{"compound": "AuGaSe2", "space_group": "P3m1", "method": "SevenNet-l3i5 (machine-learned potential)", "shear modulus (Hill average) [GPa]": 7.07, "Young's modulus (Hill average) [GPa]": 20.17, "elastic constant C11 [GPa]": 51.67, "elastic constant C12 [GPa]": 39.06, "elastic constant C13 [GPa]": 41.15, "elastic constant C33 [GPa]": 82.04}
{"compound": "trigonal ordered AlTe0.25Se0.25S0.5", "space_group": "P3m1", "method": "PET-MAD-S 1.6+D3(BJ) (machine-learned potential)", "shear modulus (Hill average) [GPa]": 18.88, "Young's modulus (Hill average) [GPa]": 47.13, "elastic constant C11 [GPa]": 96.79, "elastic constant C12 [GPa]": 26.52, "elastic constant C13 [GPa]": 10.22, "elastic constant C33 [GPa]": 34.22}
{"compound": "wurtzite AlN", "space_group": "P63mc", "method": "PET-MAD-S 1.6 (machine-learned potential)", "shear modulus (Hill average) [GPa]": 126.9, "Young's modulus (Hill average) [GPa]": 312.2, "elastic constant C11 [GPa]": 380.2, "elastic constant C12 [GPa]": 118.2, "elastic constant C13 [GPa]": 95.08, "elastic constant C33 [GPa]": 360.8, "experiment": "shear modulus 131 GPa (ceramic, average over several tests, plate impact tests), Young's modulus 345 GPa (298 K), C11 410.5 GPa (single crystal, ultrasonic pulse-echo), C12 140 GPa, C13 98.9 GPa (single crystal, ultrasonic pulse-echo), C33 395 GPa (wurtzite)"}
{"compound": "tetragonal ordered AlP0.5As0.25Sb0.25", "space_group": "P-42m", "method": "LDA", "shear modulus (Hill average) [GPa]": 42.33, "Young's modulus (Hill average) [GPa]": 106.9, "elastic constant C11 [GPa]": 114.2, "elastic constant C12 [GPa]": 55.60, "elastic constant C13 [GPa]": 55.33}
{"compound": "tetragonal ordered Sn0.25Si0.75Se2", "space_group": "P-4", "method": "PET-MAD-S 1.6 (machine-learned potential)", "shear modulus (Hill average) [GPa]": 12.93, "Young's modulus (Hill average) [GPa]": 32.67, "elastic constant C11 [GPa]": 40.92, "elastic constant C12 [GPa]": 2.62, "elastic constant C13 [GPa]": 25.53, "elastic constant C33 [GPa]": 40.42}
{"compound": "orthorhombic O4PbS", "space_group": "Pmn21", "method": "SevenNet-l3i5 (machine-learned potential)", "shear modulus (Hill average) [GPa]": 16.81, "Young's modulus (Hill average) [GPa]": 42.16}
{"compound": "rhombohedral AsNa2O6Ta", "space_group": "R-3", "method": "MACE-MPA-0 (machine-learned potential)", "shear modulus (Hill average) [GPa]": 55.31, "Young's modulus (Hill average) [GPa]": 147.7, "Poisson's ratio (Hill average)": 0.336, "longitudinal speed of sound in a polycrystal [km/s]": 6.118, "transverse speed of sound in a polycrystal [km/s]": 3.044, "elastic Debye temperature [K]": 456.3}
{"compound": "δ′-NbN", "space_group": "P63/mmc", "method": "SevenNet-0 (machine-learned potential)", "shear modulus (Hill average) [GPa]": 139.6, "Young's modulus (Hill average) [GPa]": 362.6, "energy relative to the WC type structure [meV/atom]": 46.67, "Poisson's ratio (Hill average)": 0.298, "longitudinal speed of sound in a polycrystal [km/s]": 7.803, "transverse speed of sound in a polycrystal [km/s]": 4.183, "experiment": "NbN (hexagonal epsilon-NbN, P63/mmc): shear modulus 200.5 GPa (ceramic, 300 K, ultrasonic interferometry), Poisson's ratio 0.272 (ceramic, 300 K, ultrasonic interferometry), longitudinal speed of sound 8.77 km/s (ceramic, 300 K, ultrasonic interferometry), transverse speed of sound 4.91 km/s (ceramic, 300 K, ultrasonic interferometry); NbN (ε, hexagonal, P63/mmc): Young's modulus 480 GPa"}
{"compound": "ScInN2", "space_group": "P3m1", "method": "PBEsol", "shear modulus (Hill average) [GPa]": 47.04, "Young's modulus (Hill average) [GPa]": 126.8, "elastic constant C11 [GPa]": 224.9, "elastic constant C12 [GPa]": 124.3, "elastic constant C13 [GPa]": 106.7}
{"compound": "hexagonal Co4GeTi", "space_group": "P-6m2", "method": "MACE-MPA-0 (machine-learned potential)", "shear modulus (Hill average) [GPa]": 48.90, "Young's modulus (Hill average) [GPa]": 135.6, "elastic constant C11 [GPa]": 302.9, "elastic constant C12 [GPa]": 170.6, "elastic constant C13 [GPa]": 121.6, "elastic constant C33 [GPa]": 355.6}
{"compound": "PbSn4Se5", "space_group": "I4/mmm", "method": "PET-OMAD-S (machine-learned potential)", "shear modulus (Hill average) [GPa]": 21.96, "Young's modulus (Hill average) [GPa]": 57.47, "elastic constant C11 [GPa]": 79.83, "elastic constant C12 [GPa]": 60.10, "elastic constant C13 [GPa]": 10.20, "elastic constant C33 [GPa]": 129.5}
{"compound": "tetragonal Co3Pd3Sb2", "space_group": "P4mm", "method": "PET-OMat-S (machine-learned potential)", "shear modulus (Hill average) [GPa]": 49.32, "Young's modulus (Hill average) [GPa]": 132.1, "elastic constant C11 [GPa]": 178.8, "elastic constant C12 [GPa]": 108.9, "elastic constant C13 [GPa]": 112.4, "elastic constant C33 [GPa]": 211.1}